Simulation summary

[HSEsol] ordered Ba0.5Ca0.5Al2Se2Te2 (C222, No. 21), -0.75% axial strain in the [010] direction: calculated min. direct gap = 3.255 eV
[B1WC] C8H12S4 (P-1, No. 2), 1.5 GPa: calculated min. direct gap = 2.618 eV
[GW (G₀W₀@PBEsol)] alpha-GaF3: calculated min. direct gap = 9.030 eV [experiment: band gap 9.8 eV]
[hybrid DFT (HSE06)] PbAg2C2O6 (P-3, No. 147), at the lattice parameters of CaAg2C2O6: calculated min. direct gap = 4.293 eV
[GW (G₀W₀@PBE)] Rb2SiF6 (Fm-3m), on the lattice of Cs2SiF6: calculated min. direct gap = 10.76 eV
[hybrid DFT (HSE06)] ordered Ga0.4Al0.6N (C2/m, No. 12): calculated min. direct gap = 4.219 eV [experiment: Ga0.4Al0.6N (alloy, P63mc): band gap 5.0 eV (film, 10 K, band-edge photoluminescence peak)]
[r2SCANh] In2PbZnCl6 (R-3): calculated min. direct gap = 3.542 eV
[hybrid DFT (HSE06)] Al7P5Sb2 (R3m, No. 160): calculated min. direct gap = 1.433 eV
[hybrid DFT (HSE06)] Sc2In3BN6 (P3m1): calculated min. direct gap = 1.784 eV, hole effective mass (harmonic mean over directions) = 1.276 m_e
[GFN1-xTB (tight binding)] 8H-SiC: calculated min. direct gap = 2.843 eV [experiment: SiC (cubic, F-43m): smallest direct gap 6.0 eV (300 K)]
[hybrid DFT (HSE06)] fluorite-type SiO2: calculated min. direct gap = 3.608 eV, E − E(C2/m) = 1160 meV atom⁻¹ [experiment: SiO2 (P42/mnm): optical gap 8.75 eV (single crystal, 290 K, optical absorption threshold)]
[rVV10] C6FI2N3O6 (C2, No. 5): calculated min. direct gap = 1.778 eV
[hybrid DFT (HSE06)] BiOF (R-3m, No. 166), 6 GPa: calculated min. direct gap = 4.488 eV [experiment: BiOF (P4/nmm) at ambient pressure: band gap 3.93 eV (powder, diffuse reflectance)]
[WC] BaPb3O4 (P-62c): calculated min. direct gap = 1.875 eV
[hybrid DFT (HSE06)] MgHg2Zn2Se5 (R3m), on the lattice of CdHg2Zn2Se5: calculated min. direct gap = 0.824 eV
[DFT (PBEsol)] CuGaSnSe4 (I-4), -2% biaxial strain in the (001) plane: calculated min. direct gap = 0.178 eV
[GW (G₀W₀@PBE)] ordered Cd2Ge0.5Si0.5O4 (P2/m, No. 10), (010) in-plane biaxial strain of +2.4%, no out-of-plane cell relaxation: calculated min. direct gap = 1.313 eV
[hybrid DFT (HSE06)] ε-Bi2O3 (Pccn), -1.2% biaxial strain in the (001) plane: calculated min. direct gap = 3.237 eV [experiment: unstrained Bi2O3 (β, tetragonal, P-421c): band gap 2.58 eV]
[hybrid DFT (HSE06)] orthorhombic BaSi2 (Pnma), +1.5% biaxial strain in the (010) plane, other dimensions held: calculated min. direct gap = 1.560 eV [experiment: BaSi2 (Pnma): smallest direct gap 1.39 eV (film, 500 nm, 295 K, direct absorption edge from photocurrent spectrum)]
[hybrid DFT (HSE06)] lutetium oxide (Lu2O3) (Cmcm, No. 63), under biaxial strain of -3% in the (010) plane: calculated min. direct gap = 4.106 eV, median of the optical transition energies = 11.15 eV [experiment: unstrained Lu2O3 (Ia-3): band gap 5.5 eV]
[HSE12s] Ag3CuS2 (I41/a): calculated min. direct gap = 2.054 eV [experiment: Ag3CuS2 (tetragonal, I41/amd): band gap 1.05 eV (298 K, direct, approximate value)]
[hybrid DFT (HSE06)] gallium aluminum arsenide (GaAl2As3) (P3m1, No. 156): calculated min. direct gap = 2.050 eV, hole effective mass (harmonic mean over directions) = 0.229 m_e
[GW (G₀W₀@PBEsol)] lanthanum indium sulfide (LaInS2) (R-3m, No. 166), under biaxial strain of -1.5% in the (0001) plane: calculated min. direct gap = 2.743 eV
[evGW0@r2SCAN] C51H33Cl3O4S4 (P1, No. 1), 2 GPa: calculated min. direct gap = 4.828 eV
[HSE06+D3] C20H10N2 (P-1, No. 2), 2 GPa: calculated min. direct gap = 1.399 eV
[DD-r2SCANH] C14H6Mn2O6 (P-1, No. 2): calculated min. direct gap = 5.709 eV
[evGW0@r2SCAN] Sn2SeTe, sheet: calculated min. direct gap = 1.078 eV
[HSE06+D3] C6H6S6 (P21/c), +2.4% uniaxial strain along [010], other dimensions held (remark: doubtful: a control may not isolate what it is meant to, or may not be quite as described): calculated min. direct gap = 3.559 eV, hole effective mass (harmonic mean over directions) = 3.907 m_e, total energy per atom referenced to zero strain = 0.610 meV atom⁻¹
[r2SCANh] ZnGaAsS (R3m, No. 160): calculated min. direct gap = 1.940 eV
[SOGGA] CaZnAsI (R-3m, No. 166), shear strain of +5.4% between the [1-100] and [0001] directions: calculated min. direct gap = 0.612 eV
[DFT (PBEsol)] RbCuF6 (R-3m), on the lattice of RbAgF6: calculated min. direct gap = 0.530 eV
[CAM-B3LYP] Li4In2Al2Se3S5 (P1), +1% biaxial strain in the (100) plane: calculated min. direct gap = 6.255 eV